Simulation summary

At the r²SCAN level, a two-dimensional structure of AuBr (remark: without LO-TO splitting) shows a top optical phonon of 240 cm-1. According to r²SCAN, orthorhombic MoCrO6 [No. 38] (-1.5% biaxial strain in the (001) plane) has a mean electron mass of 1.05 m_e. According to CHGNet 0.3.0 (machine-learned potential), hexagonal MnZn3 [No. 194] has a volume of 14.2 Å³/atom. As measured, MnZn3 (Pm-3m) has a volume of 14.38 Å³/atom (diffraction). According to GGA-PBE, InAlPSb [Pmm2] (-1% biaxial strain in the (001) plane) has a longest distance from Sb to its first shell of neighbours of 2.783 Å and a strain normal to the (001) plane of 0.990 %.